DFT results

compound, symmetry, system, functional, remark, result, expt.
FeNiCu2, "P4mm, no. 99", -, PET-OMat-S (machine-learned potential), -, ΔE_f 0.03 eV atom⁻¹, -
Pb3Sn2SeTe4, R-3m, +0.8% biaxial strain in the (11-20) plane, HSE06, -, calculated minimum direct band gap 0.698 eV; strain energy 1.142 meV atom⁻¹; ⟨σ_∥⟩ (tension positive) 0.693 GPa, -
Ga2PAs, "P3m1, no. 156", -, PBEsol on HSE06 bands + spin-orbit coupling, -, "in-plane (ab) hole mobility at 300 K 705.2 cm2/V·s; c-axis hole mobility at 300 K 212.7 cm2/V·s; μ_p (∥ strained plane, avg., 300 K) 705.2 cm2/V·s; p-type carrier mobility at 300 K, perpendicular to the plane of applied strain 212.7 cm2/V·s", -
Sc2InGaN4, "R3m, no. 160", -, DD-r²SCANH, -, calculated energy gap 2.11 eV, -
Heusler VNi2Sn, -, -, PET-OMat-S (machine-learned potential), -, ΔE_f -0.12 eV atom⁻¹, -
Zn5Se3STe, "Cm, no. 8", -, PBEsol, -, frequency of the lowest Γ-point optical mode (negative values denote imaginary frequencies) 48.10 cm-1, -
NbPt2, Immm, -, PBEsol, -, cell volume per atom 15.5 A^3/atom, volume 15.60 Å³/atom (diffraction)
VMoIrCu, Pmmm, -, PET-OMat-S (machine-learned potential), -, ΔE_f -0.12 eV atom⁻¹, -
WMoSiGe3, "Amm2, no. 38", -, PBEsol+DMFT, -, maximum long-time d-shell magnetic moment in the paramagnetic phase 0.056 μ_B; largest instantaneous d-shell magnetic moment 1.697 μ_B; quasiparticle mass renormalization 1.036, -
ZrGe5N8, "R-3m, no. 166", -, PBEsol, -, electron effective mass m* 0.18 mₑ, -
Hf4ON, Cmmm, -, SevenNet-0 (machine-learned potential), without LO-TO splitting, ω_max(Γ) 540 cm-1, -
anti-ThCr2Si2-type Gd2BiO2, -, (001) plane strained biaxially by +1%, r2SCAN, -, cell volume per atom 21.1 A^3/atom, -
ZrGeC2, "P3m1, no. 156", -, PET-OMAD-S (machine-learned potential), -, cell volume per atom 14.1 A^3/atom, -
LaPbO2Br, "I4mm, no. 107", "+2% (001) biaxial strain, out-of-plane dimension fixed", HSE06, -, calculated minimum direct band gap 4.041 eV, -
SrPdAl3, "Fmm2, no. 42", -, SCAN+rVV10, -, mean density of states in a window of roughly ±0.4 eV centred on E_F 0.430 states/eV per atom, -
Cu3AuSb8, "C2/m, no. 12", -, r2SCAN, -, mean density of states in a window of roughly ±0.4 eV centred on E_F 0.431 states/eV per atom; max. Γ phonon freq. (computed cell) 190.7 cm-1; ΔH_mix relative to CuSb2 (Pnnm) and AuSb2 (Pnnm) -1.252 meV atom⁻¹, -
Ca2SnPb3Te6, "C2, no. 5", -, PBEsol, doubtful: it relaxed to a cell whose proportions differ from the given one's by over 8%, electron effective mass m* 0.14 mₑ, -
SrIn5, "P6/mmm, no. 191", -, HSE06, doubtful: it includes the strain energy of another functional's geometry, ΔE_f -0.25 eV atom⁻¹, -
YAgTe2, P-421m, -, PBE0, -, calculated energy gap 2.17 eV, -
YAuZnIn, F-43m, on the lattice of ScAuZnIn, PBEsol, -, ρ(300 K) 11.7 uOhm cm, -
Ti2Mo2Rh, "I4/mmm, no. 139", -, r2SCAN, -, phonon-induced electrical resistivity parallel to the basal plane at 300 K 9.716 uOhm cm; phonon-limited resistivity along the c axis at 300 K 41.19 uOhm cm; e-ph coupling constant 0.164; conduction-electron mean free path at 300 K 15.60 nm, -
LiZrRuP, "F-43m, no. 216", -, SevenNet-0+D3(BJ) (machine-learned potential), -, stiffness matrix element C11 156.5 GPa; stiffness matrix element C12 157.9 GPa; stiffness matrix element C44 -50.65 GPa, -
InGaAlAs3, "P3m1, no. 156", -, HSE06, -, calculated minimum direct band gap 1.026 eV, -
Cu2HgSnSe2Te2, "Fmm2, no. 42", +1% [010] uniaxial strain, optB88-vdW, -, cell volume per atom 29.2 A^3/atom, -
K2HgSiSe4, "I-42m, no. 121", -, vdW-DF2, -, cell volume per atom 30.2 A^3/atom, -
Sr3AsBr3, "Pm-3m, no. 221", -, r2SCAN, -, ΔE_f -2.19 eV atom⁻¹, -
Mo3C2P, "R32, no. 155", -, r2SCAN, -, "speed of sound (longitudinal, polycrystalline) 8.204 km s⁻¹; S-wave velocity of the polycrystalline material 4.787 km s⁻¹; Debye temperature from elastic constants 694.0 K", -
Ca2CdO3, "P-3m1, no. 164", -, mBEEF, -, cell volume per atom 14.0 A^3/atom, -
TlNbO4, "Pnc2, no. 30", -, r2SCAN, -, cell volume per atom 12.9 A^3/atom, -
MgZrNi2, "Fm-3m, no. 225", [001]–[110] shear strain: +2.25%, r2SCAN, without LO-TO splitting, ω_max(Γ) 307 cm-1, -
wolframite indium tantalate, "P2/c, no. 13", (001) plane strained biaxially by -0.5%, HSE12s, -, cell volume per atom 11.8 A^3/atom, unstrained InTaO4 (P2/c): volume 11.98 Å³/atom (diffraction)
RbBiIn2I6, "R3, no. 146", -, HSE06, -, frequency of the lowest Γ-point optical mode (negative values denote imaginary frequencies) 22.68 cm-1, -